DFT results

| Compound | Space group | System | experiment | Method | Remark | Result |
|---|---|---|---|---|---|---|
| Er₂Fe₁₇H (erbium iron hydride) | R-3m, rhombohedral | - | - | r2SCAN | - | V/N 13 A^3/atom |
| Zr₈C₄N₃ | C2/m, monoclinic | - | - | derived from r2SCAN and from the RPA on formation and cohesion (on r2SCAN's orbitals) | - | abs(ΔEf(RPA) − ΔEf(DFT)) 0.04 eV per atom |
| Sr₃IrO₅ (strontium iridium oxide) | C2/c, monoclinic | - | - | HSE06 | - | calculated min. direct gap 1.50 eV; mass density 6.78 g/cm³ |
| TcMn₂C (technetium manganese carbide) | Cmcm, orthorhombic | - | - | r2SCAN | - | maximum local moment m_max 2.64 μB; net magnetization 0.00 T; absolute spin polarisation at the Fermi level 0.00 %; energy of the lowest non-ferromagnetic order relative to the ferromagnetic state -224.1 meV per magnetic atom |
| Yb-Zn-Bi compound Yb₃Zn₃Bi₄ | I-43d, cubic | - | - | r2SCAN | - | shear modulus G 26 GPa; E-modulus 66 GPa |
| Li₉MnFe₆(PO₄)₈ | Pm, monoclinic | - | - | r2SCAN+U | - | shear modulus G 49 GPa; E-modulus 126 GPa |
| Ga₂ZrO₅ (gallium zirconium oxide) | P4/mmm, tetragonal | - | - | r2SCAN | - | V/N 13 A^3/atom |
| Hf-Fe-Zn compound HfFeZn₂ | P3m1, trigonal | - | - | r2SCAN | the magnetic order is undecided | maximum local moment m_max 2.51 μB; net magnetization 0.28 T; absolute spin polarisation at the Fermi level 13 %; energy of the lowest non-ferromagnetic order relative to the ferromagnetic state 0.0 meV per magnetic atom |
| Ti₂WO₆ (titanium tungsten oxide) | P-42₁m, tetragonal | - | - | r2SCAN+U | - | magnetic moment 0.0 μB/atom |
| Zr-Mn-Fe compound ZrMnFe | Cmcm, orthorhombic | double counting: fixed, kelvin: 600 | - | PBEsol+DMFT at 600 K with a fixed double counting | - | smaller of the magnetic-ion shares of the valence and conduction band edge states in DMFT, taken as 0 when no gap exists or a wide band sets it 0.00 % |
| YFeO3 | P63cm | - | YFeO3 (Pnma): volume 11.19 Å³/atom (diffraction) | HSE06 | - | V/N 12 A^3/atom |
| Mg₂WSe₄ (magnesium tungsten selenide) | P3m1, trigonal | - | - | r2SCAN+rVV10 | - | V/N 21 A^3/atom |